crystal & space group & system & measured & functional & remark & result \\
\hline
hexagonal BN & - & -0.8% axial strain in the [11$\bar{2}$0] direction & unstrained BN (hexagonal (B12), P63/mmc): a = 2.51, c = 6.7 Å; unstrained BN (hexagonal, P63/mmc): density = 2.26 g/cm³ & rev-vdW-DF2 & - & lattice constant a 2.508 Å; lattice constant c 6.544 Å; density 2.323 g/cm³; mean distance to the nearest neighbour 1.443 Å; shortest distance from B to its first shell of neighbours 1.443 Å; longest distance from B to its first shell of neighbours 1.449 Å \\
Zr$_{2}$TiSiO$_{8}$ & I$\bar{4}$m2 & - & - & rigid-ion Morse (force field) & - & elastic constant C44 57.30 GPa \\
HfTaMoC3 & C2 & - & - & LDA & - & density of states within about 0.4 eV of the Fermi level 0.400 states/eV per atom \\
MgCdZn$_{2}$O$_{4}$ & Pmm2 & - & - & LDA & doubtful & static dielectric constant 9 \\
rocksalt InTe & - & -3% axial strain in the [001] direction & - & PBE & doubtful & energy relative to the unstrained cell 7.425 meV/atom \\
Ba3SrZr2Nb2O12 & I4mm & +0.5% uniaxial strain along [001] & - & PBEsol & - & density of states within about 0.4 eV of the Fermi level 0.199 states/eV per atom; energy relative to the unstrained cell 0.326 meV/atom; uniaxial stress, positive in tension 1.462 GPa \\
Y$_{2}$Sb$_{4}$Te$_{9}$ & - & 2D sheet, in the unit cell of Bi$_{2}$Sb$_{4}$Te$_{9}$ & - & r2SCAN & - & ionization energy 5.4 eV \\
HfWSe$_{8}$ & P422 & - & - & PBE & - & formation energy -0.5 eV per atom \\
In2SeS & Pmn21 & at 6 GPa & - & PBE & - & longest distance from S to its first shell of neighbours 2.635 Å; change in volume -17.79 % \\
Y$_{5}$InN$_{6}$ & P2/m & - & - & PET-MAD-S 1.6 (machine-learned potential) & without LO-TO splitting & highest zone-center phonon 575 cm⁻¹ \\
Al3GaAs4 & P-43m & -2.25% biaxial strain in the (111) plane, other dimensions held & - & PBEsol & without LO-TO splitting & highest zone-center phonon 392 cm⁻¹ \\
Pb$_{3}$ZrTi$_{2}$O$_{9}$ & Pmm2 & +1% biaxial strain parallel to (001) & - & r2SCAN & doubtful & hole mass (harmonic mean over directions) 0.558 m_e \\
ZrSSe & P3m1 & - & - & optB88-vdW & without LO-TO splitting & highest zone-center phonon 307 cm⁻¹ \\
ordered Hf$_{0.5}$Zr$_{0.5}$O$_{2}$ & Pc & +1% biaxial strain parallel to (100) & - & PBE & - & lattice constant a 5.044 Å; lattice constant b 5.347 Å; lattice constant c 5.156 Å; density 7.970 g/cm³; mean distance to the nearest neighbour 2.068 Å; shortest distance from Zr to its first shell of neighbours 2.048 Å \\
Na$_{2}$LiCo$_{3}$O$_{6}$ & C2/m & +3% biaxial strain parallel to (001) & - & PBE & - & energy relative to the unstrained cell 11.59 meV/atom; mean in-plane stress, positive in tension 6.606 GPa \\
Pb$_{3}$Si$_{3}$N$_{8}$ & P$\bar{6}$ & - & - & vdW-DF2 & doubtful: it includes the strain energy of another functional's geometry & formation energy 0.2 eV per atom \\
Co$_{3}$AsO$_{4}$F$_{3}$ & R3 & - & - & PBE+U & - & formation energy -1.8 eV per atom \\
InGa$_{2}$AlO$_{6}$ & Cm & +3% axial strain in the [010] direction & - & SevenNet-l3i5 (machine-learned potential) & - & energy relative to the unstrained cell 7.092 meV/atom; uniaxial stress, positive in tension 6.498 GPa \\
ordered Si$_{0.5}$Ge$_{2.5}$N$_{4}$ & Pm & +0.8% biaxial strain parallel to (001) & - & HSE06@PBE & - & theoretical band gap 3.9 eV \\
NiAsSe & P2$_{1}$3 & - & volume = 16.66 Å³/atom (diffraction) & rSCAN & - & volume 17 Å³ per atom \\
K$_{3}$NiSn$_{4}$ & Pmmn & - & - & PBE & - & largest spin moment on one atom 0.000 μB \\
AuInMn3O8 & Cm & - & - & r2SCAN & doubtful: it includes the strain energy of another functional's geometry & formation energy -1.7 eV per atom \\
MgZnIn$_{4}$O$_{8}$ & F$\bar{4}$3m & in the unit cell of ZnCdIn$_{4}$O$_{8}$ & - & PBE & - & mean distance to the nearest neighbour 2.135 Å; mean distance from the Mg site to its 4 nearest neighbours 2.099 Å \\
Cs$_{2}$Ge$_{2}$Br$_{3}$I$_{3}$ & Cm & - & - & LDA & - & hole mass (harmonic mean over directions) 0.061 m_e \\